DFT results

We ran r²SCAN on Ga7TcSi8O28 [P1] and found that its net spin moment is 0.09 μB per atom.

When BaCaH4 [P4/nmm] is calculated with HSEsol, the volume is 15.3 Å^3/atom.

When half-Heusler NiScSb [F-43m] is calculated with HSE06, the calculated direct band gap is 1.55 eV.

When the mercury zinc sulfide HgZn2S3 [Fdd2] is calculated with HSE06, the formation enthalpy is -0.72 eV atom⁻¹.

When Fe6LaCaBa4O16 [P4/mmm] is calculated with r2SCAN+U, the G-modulus is 75 GPa and the modulus of elasticity in tension is 192 GPa.

We ran LDA on the (11-22) surface plane of zirconium nitride Zr3N [P6322] and found that its surface energy γ is 2.23 J/m^2.

When Ti6Zr3SbO20 [P1] is calculated with r²SCAN, the bulk modulus B0 is 170 GPa.

We ran r²SCAN on the (01-11) surface of silver subfluoride (Ag2F) [P-3m1] (remark: on (01−11), nearest to Ag and F) and found that its kinetic barrier to dissociative adsorption of H2 gas with the r2SCAN meta-GGA is 0.47 eV and its H2 dissociation TS energy (r2SCAN) is 0.47 eV.

We ran r²SCAN on the vanadium oxide V11O17 [R-3m] (remark: the magnetic order is undecided) and found that its largest site-resolved magnetic moment is 1.83 μ_B, its saturation magnetisation μ_0M_s is 0.51 T, its absolute DOS spin polarization at EF is 31 % and its energy gain of the FM state over the most stable alternative spin configuration is -4 meV per magnetic atom.

When the (100) surface plane of CaNi4Sn intermetallic [F-43m] is calculated with r²SCAN, the r2SCAN molecular adsorption energy of NH3 is -0.87 eV.

We ran r²SCAN on the (111) surface plane of TaNi12CuZn2 intermetallic [I4/mmm] (remark: on (111), next to Ni and Ta) and found that its kinetic barrier to dissociative adsorption of N2 gas with the r2SCAN meta-GGA is 0.69 eV, its r2SCAN E_act for N2_ads dissociation is 1.43 eV, its N2 dissociation TS energy (r2SCAN) is 0.69 eV and its dissociative chemisorption energy of N2 with fragments on neighbouring sites at the r²SCAN level is 0.58 eV.

We ran r²SCAN on Bi3GeVMoO12 [Cc] and found that its G-modulus is 45 GPa and its modulus of elasticity in tension is 119 GPa.

When the (111) surface plane of titanium manganese ruthenium silicide Ti2MnRu3Si2 [P-4m2] is calculated with r²SCAN, the surface energy γ is 2.57 J/m^2.

When the copper titanium sulfide CuTi4S8 [F-43m] is calculated with r²SCAN, the formation enthalpy is -1.43 eV atom⁻¹.

When TcGa7ZnAg7Te4S12 [P1] is calculated with r²SCAN, the largest site-resolved magnetic moment is 3.24 μ_B, the saturation magnetisation μ_0M_s is 0.00 T and the energy gain of the FM state over the most stable alternative spin configuration is -25 meV per magnetic atom.

When the strontium tantalum oxide SrTa2O6 [Pnma] (ion: Cu, by: interstitial, directions: 1) is calculated with HSE06 (on a learned potential's structures, which DFT didn't relax again where its forces were small, with any size correction from that potential's own relaxations, and in HSE06's lattice), the copper interstitial migration energy along the most favorable pathway (HSE06) is 0.73 eV.

When Fe2TcIn intermetallic [Cmcm] is calculated with r²SCAN (remark: the magnetic order is undecided), the largest site-resolved magnetic moment is 2.96 μ_B, the saturation magnetisation μ_0M_s is 1.02 T, the absolute DOS spin polarization at EF is 31 % and the energy gain of the FM state over the most stable alternative spin configuration is 0.0 meV per magnetic atom.

When Ba7Ca8Cu(O2)16 [P1] is calculated with PBE0, the D_calc is 4.31 g cm⁻³ and the ΔE vs. competing phases is 89 meV atom⁻¹.

We ran G₀W₀@r2SCAN on AlCdBS4 [I-4] and found that its lowest direct Eg^QP (G0W0 from r2SCAN) is 4.53 eV and its offset of the smallest direct gap above the band gap in G0W0 starting from r2SCAN is 0.00 eV.

We ran r2SCAN+U on the cobalt vanadium oxide Co3V2O8 [Cmce] and found that its volume is 11.1 Å^3/atom. Experimentally, Co3V2O8 (Cmce) has a volume of 11.07 Å³/atom (diffraction).

When the (010) surface plane of AlBe2SbTe2 [Cc] is calculated with r2SCAN+rVV10, the surface energy γ is 0.61 J/m^2.

We ran r²SCAN on the gold indium sulfide AuInS2 [R-3m] and found that its D_calc is 6.55 g cm⁻³, its ΔE vs. competing phases is -13 meV atom⁻¹ and its cohesive energy is 3.47 eV atom⁻¹.

We ran r²SCAN on the (112) surface plane of GaBeB3O7 [Pnna] and found that its surface energy γ is 1.42 J/m^2.

When Hf4SiN2 [Cmcm] is calculated with r²SCAN, the bulk modulus B0 is 201 GPa.

We ran r2SCAN+rVV10 on the indium selenide In2Se3 [I41/amd] and found that its net spin moment is 0.00 μB per atom.

We ran r²SCAN on BaSrPt2O6 [P21/m] and found that its weighted surface energy of the Wulff shape is 0.73 J/m^2, its area fraction of the dominant facet family in the Wulff shape is 57 %, its Wulff shape flatness is 1.08, its elongation of the Wulff shape is 3.07, its equilibrium crystal shape (ECS) sphericity Ψ is 0.79 and its formation energy of a 5 nm nanoparticle is -1.620 eV atom⁻¹.

We ran r²SCAN on the (010) surface of Cr2GeC [Cmcm] and found that its surface energy γ is 0.58 J/m^2.

When SiC [P63] is calculated with r²SCAN, the CB to CB+1 separation ΔE at the CBM k-point is 1.25 eV, the minimum splitting between the top two valence bands near the VBM is 0.20 eV, the hole effective mass in the lightest direction is 0.32 m0, the highest hole effective mass in any crystal direction is 1.48 m0, the abs(Ev↑ − Ev↓) is 0.00 eV and the vertical energy spacing from the valence band edge to the next band below is 0.29 eV. In the lab, SiC (6H, P63mc) shows a hole mass of 1 m_e (p-type, Hall measurements).

We ran HSE06 on LiCu3ZnSi2S7 [P1] and found that its calculated band gap is 3.01 eV.

When the (111) surface plane of Mg3Y6O2N2Se6F2 [P-1] is calculated with r2SCAN+rVV10, the surface energy γ is 0.71 J/m^2.

We ran r²SCAN on Cs4GeSiAs4 [I222] and found that its bulk modulus B0 is 18 GPa.

We ran r2SCANh on Li12Ge2S5 [R-3m] and found that its formation enthalpy is -1.26 eV atom⁻¹.